DFT results

1. WMoSe4, sheet, +1.5% uniaxial strain in its plane, at right angles to a shortest lattice vector: PBE lowest zone-center optical phonon frequency (negative if imaginary) 97.68 1/cm
2. WC (P63mc): PET-OMAD-S (machine-learned potential) average volume per atom 12.6 Å3/atom [measured: WC (P-6m2): volume 10.38 Å³/atom (diffraction)]
3. B11 TiCu: EAM (force field) energy per atom referenced to the CuPt-type structure -29.03 meV/atom
4. orthorhombic V3CrO8 (Cmmm, #65), +1% (001) biaxial strain: MACE-MPA-0 (machine-learned potential) energy relative to the unstrained structure 1.007 meV/atom, average in-plane stress (tensile positive) 1.508 GPa
5. trigonal AgLiClBr (P3m1, #156), +3% (10-10) biaxial strain: PET-OMAD-S (machine-learned potential) energy relative to the unstrained structure 3.175 meV/atom, average in-plane stress (tensile positive) 0.725 GPa
6. tetragonal HgClI (P-4m2, #115): PBE+D3(BJ) lowest zone-center optical phonon frequency (negative if imaginary) 10.95 1/cm
7. ScAlO3 (Cm), -3.6% uniaxial strain along [001], other dimensions held: PBEsol calculated energy band gap 4.05 eV
8. GeSSe, ultrathin sheet: r2SCAN (remark: doubtful) CBM depth below vacuum 5.85 eV
9. ScTeCl, ultrathin sheet: PBE IP 6.95 eV
10. rhombohedral ScInY2O6 (R3, #146), -2% (10-10) biaxial strain: PET-OMat-S (machine-learned potential) average volume per atom 13.3 Å3/atom
11. Sb2SeTe2, ultrathin sheet, ε_biax = +1.2% in plane: PET-OMat-S (machine-learned potential) (remark: without LO-TO splitting) highest Γ-point phonon frequency 170 1/cm
12. orthorhombic Ba3SrZr2O8 (Amm2, #38): PBE (remark: doubtful) CBM effective mass 0.53 mₑ
13. Hf3Ge3N8 (R3): PBEsol (remark: doubtful) directionally averaged hole effective mass (harmonic mean) 1.574 mₑ
14. rhombohedral ScCl (R-3m, #166), at the lattice parameters of YCl: rev-vdW-DF2 D(E) averaged from about 0.2 eV below to about 0.2 eV above E_F 1.664 states/eV per atom, avg. Fermi velocity v_F 1.059 10⁵ m/s
15. wurtzite CdS (P63mc): r2SCAN+D3(BJ) calculated energy band gap 1.67 eV [measured: band gap 2.5 eV (298 K)]
16. anti-K2NiF4-type Ba4Sb2O: PBEsol CBM effective mass 0.16 mₑ
17. BaSnTi2O6 (Imm2): GW (G0W0 from PBE) calculated energy band gap 3.06 eV
18. rhombohedral Mg6ZnO7 (R-3m, #166), uniaxial strain ε = +1.6% along [0001]: rigid-ion Morse (force field) energy relative to the unstrained structure 2.018 meV/atom, uniaxial tensile stress (negative in compression) 4.314 GPa
19. cubic ZnRh2O4 (Fd-3m, #227): r2SCAN crystal density 7.166 g/cc, average nearest-neighbor distance 2.011 Å, unit-cell parameter a 8.533 Å, average of the 4 shortest interatomic distances from the Zn site 1.994 Å [measured: a = 8.506 Å (spinel, single crystal, X-ray diffraction)]
20. trigonal In2GaSb3 (P3m1, #156): LDA average volume per atom 31.8 Å3/atom
21. BaBiS2F (P4/nmm): PBE+D3(BJ) (remark: without LO-TO splitting) highest Γ-point phonon frequency 361 1/cm
22. tetragonal Ba2Mn2OSe2F2 (I4/mmm, #139), moments aligned ferromagnetically: HSEsol net spin moment 1.11 μ_B/atom
23. monoclinic LaScO3 (P2/m, #10): HSEsol calculated lowest direct bandgap 4.556 eV [measured: LaScO3 (Pnma): band gap 6.0 eV (onset of optical conductivity)]
24. monoclinic TiTaVSi6 (P2, #3), -3% (001) biaxial strain: r2SCAN average volume per atom 13.0 Å3/atom
25. Au2SiP2 (Cmcm), at 1.5 GPa: r2SCAN longest P–X distance (X = first-shell neighbor) 2.314 Å, ΔV/V -1.591 %
26. tetragonal AgScTe2 (P-4m2, #115), under 1 GPa pressure: HSE06 calculated energy band gap 2.16 eV
27. MgGaAlSe4 (I-4), at 4 GPa: LDA CBM effective mass 0.20 mₑ
28. perovskite Ti3AlN, uniaxial strain ε = +1% along [110]: SevenNet-l3i5 (machine-learned potential) lowest zone-center optical phonon frequency (negative if imaginary) 165.7 1/cm
29. rhombohedral Nb2Si3C5 (R3m, #160), uniaxial strain ε = +2% along [0001]: PBE D(E) averaged from about 0.2 eV below to about 0.2 eV above E_F 0.415 states/eV per atom
30. cubic Rb2MoCl6 (Fm-3m, #225): PET-OMat-S (machine-learned potential) formation energy -1.62 eV/atom [measured: formation enthalpy -1479 kJ/mol, or -1.703 eV/atom (single crystal, 298 K)]
31. tetragonal YSiGeNbO8 (I-4m2, #119): MACE-MPA-0 (machine-learned potential) lowest zone-center optical phonon frequency (negative if imaginary) 114.1 1/cm
32. RbNaSe (F-43m): SCAN average volume per atom 35.6 Å3/atom